Calculated properties

NaCl-type scandium monoantimonide
functional: PBE
mass density: 5.417 g cm⁻³
average distance from each atom to its closest neighbor: 2.945 Å
cell parameter a: 5.891 Å
average Sb-site bond length (6 nearest neighbors): 2.945 Å
experimental value: a = 5.85 Å (rock salt)

rock-salt yttrium monobismuthide
functional: PBE
mass density: 7.813 g cm⁻³
average distance from each atom to its closest neighbor: 3.163 Å
cell parameter a: 6.327 Å
average Bi-site bond length (6 nearest neighbors): 3.163 Å
experimental value: a = 6.256 Å (NaCl type)

EuSnN$_2$ [#156]
functional: PBEsol
mass density: 7.051 g cm⁻³
average distance from each atom to its closest neighbor: 2.146 Å
cell parameter a: 3.704 Å
c lattice constant: 5.919 Å
mean distance between the Sn site and its first-shell neighbors: 2.038 Å

TaTiMoP$_3$ [#156]
functional: PBEsol
mass density: 7.806 g cm⁻³
average distance from each atom to its closest neighbor: 2.465 Å
cell parameter a: 3.229 Å
c lattice constant: 9.841 Å
average Ti-site bond length (6 nearest neighbors): 2.490 Å

WReS$_3$Se [#156]
functional: PBE+D3(BJ)
mass density: 8.421 g cm⁻³
average distance from each atom to its closest neighbor: 2.420 Å
cell parameter a: 3.211 Å
c lattice constant: 12.04 Å
average W-site bond length (6 nearest neighbors): 2.472 Å

beta-caesium chloride
functional: PBEsol
mass density: 3.402 g cm⁻³
average distance from each atom to its closest neighbor: 3.451 Å
cell parameter a: 6.901 Å
average Cs-site bond length (6 nearest neighbors): 3.451 Å
experimental value: density 3.23 g/cm³ (halite type, high-temperature phase), a = 7.034 Å (rock-salt)

NaBiTi$_2$O$_6$ (NBT) [#146]
functional: r2SCAN
mass density: 5.991 g cm⁻³
average distance from each atom to its closest neighbor: 1.973 Å
cell parameter a: 5.465 Å
c lattice constant: 13.62 Å
experimental value: Na0.5Bi0.5TiO3 (alloy, rhombohedral perovskite, R3c): density 6.01 g/cm³ (ceramic, X-ray density, powder XRD Rietveld)

cubic perovskite lanthanum aluminum oxide, +2% uniaxial strain along [110]
functional: PBE
mass density: 6.336 g cm⁻³
average distance from each atom to its closest neighbor: 2.065 Å
shortest La nearest-neighbour distance: 2.692 Å
distance from lanthanum to the furthest atom in its first coordination sphere: 2.750 Å
mean transverse strain ε$_{trans}$: -0.413 %
experimental value: unstrained LaAlO3 (rhombohedral perovskite, R-3c): density 6.51 g/cm³

CsFeBr$_4$ [#123]
functional: r2SCAN
mass density: 3.893 g cm⁻³
average distance from each atom to its closest neighbor: 2.754 Å
cell parameter a: 5.113 Å
c lattice constant: 8.296 Å
average Cs-site bond length (8 nearest neighbors): 3.983 Å

V$_6$GaSn [#200], spins alternating (111) planes
functional: PBEsol
mass density: 7.348 g cm⁻³
average distance from each atom to its closest neighbor: 2.386 Å

CrBr$_2$ (chromium dibromide) [#164], at 3 GPa
functional: rVV10
mass density: 4.963 g cm⁻³
average distance from each atom to its closest neighbor: 2.642 Å
shortest distance between chromium and a neighbouring atom: 2.642 Å
experimental value: CrBr2 (monoclinic, C2/m) at ambient pressure: density 4.236 g/cm³ (298 K)

chalcopyrite zinc silicon diphosphide
functional: PBEsol
mass density: 3.443 g cm⁻³
average distance from each atom to its closest neighbor: 2.278 Å
cell parameter a: 5.357 Å
c lattice constant: 10.45 Å
average Si-site bond length (4 nearest neighbors): 2.255 Å
experimental value: density 3.39 g/cm³ (X-ray), a = 5.4, c = 10.441 Å (chalcopyrite, 298 K)

VHf$_2$Se$_6$ [#164]
functional: rev-vdW-DF2
mass density: 7.026 g cm⁻³
average distance from each atom to its closest neighbor: 2.621 Å
cell parameter a: 3.645 Å
c lattice constant: 18.12 Å
average Hf-site bond length (6 nearest neighbors): 2.656 Å

AgNS2 [Imm2]
functional: r²SCAN+D3(BJ)
mass density: 4.358 g cm⁻³
average distance from each atom to its closest neighbor: 1.771 Å
cell parameter a: 2.794 Å
cell length b: 9.729 Å
c lattice constant: 5.214 Å
mean distance between the S site and its first-shell neighbors: 1.649 Å

ordered Na$_{0.5}$Li$_{0.5}$BaAs [#189]
functional: PBE
mass density: 4.252 g cm⁻³
average distance from each atom to its closest neighbor: 3.118 Å
cell parameter a: 8.049 Å
c lattice constant: 9.490 Å
average As-site bond length (9 nearest neighbors): 3.254 Å

GeBi$_2$Sb$_2$S$_7$ [#156]
functional: rVV10
mass density: 5.271 g cm⁻³
average distance from each atom to its closest neighbor: 2.764 Å
cell parameter a: 4.007 Å
c lattice constant: 21.71 Å
mean distance between the S site and its first-shell neighbors: 2.844 Å

ZrFeBC [P4mm]
functional: PBEsol
mass density: 6.679 g cm⁻³
average distance from each atom to its closest neighbor: 1.844 Å
cell parameter a: 3.365 Å
c lattice constant: 7.460 Å
mean distance between the Zr site and its first-shell neighbors: 2.558 Å

stannite copper manganese tin sulfide
functional: PBEsol
mass density: 4.521 g cm⁻³
average distance from each atom to its closest neighbor: 2.311 Å
cell parameter a: 5.427 Å
c lattice constant: 10.70 Å
average S-site bond length (4 nearest neighbors): 2.341 Å
experimental value: density 4.343 g/cm³ (tetragonal, X-ray density), a = 5.52, c = 10.812 Å (295 K, powder XRD)

LaPt2Si2 [I4/mmm]
functional: PBE
mass density: 10.49 g cm⁻³
average distance from each atom to its closest neighbor: 2.640 Å
cell parameter a: 4.309 Å
c lattice constant: 9.979 Å
average Pt-site bond length (4 nearest neighbors): 2.498 Å

antiperovskite Ca3PbO [Pm-3m]
functional: r2SCAN
mass density: 5.012 g cm⁻³
average distance from each atom to its closest neighbor: 2.624 Å
cell parameter a: 4.846 Å
average Ca-site bond length (2 nearest neighbors): 2.423 Å
experimental value: a = 4.847 Å (antiperovskite)

BaMnPAs [#139]
functional: PBEsol
mass density: 5.587 g cm⁻³
average distance from each atom to its closest neighbor: 2.686 Å
cell parameter a: 3.920 Å
c lattice constant: 23.07 Å
average As-site bond length (4 nearest neighbors): 2.772 Å

HfNbN$_2$ [#123]
functional: PBEsol
mass density: 11.39 g cm⁻³
average distance from each atom to its closest neighbor: 2.217 Å
cell parameter a: 3.135 Å
c lattice constant: 4.440 Å
average Nb-site bond length (6 nearest neighbors): 2.218 Å

PdCuNiSn [#31]
functional: PBE
mass density: 9.837 g cm⁻³
average distance from each atom to its closest neighbor: 2.683 Å
cell parameter a: 4.426 Å
cell length b: 4.772 Å
c lattice constant: 5.553 Å
average Pd-site bond length (12 nearest neighbors): 2.756 Å

V$_3$CdN [#221]
functional: PBE
mass density: 7.135 g cm⁻³
average distance from each atom to its closest neighbor: 2.177 Å
cell parameter a: 4.020 Å
average V-site bond length (2 nearest neighbors): 2.010 Å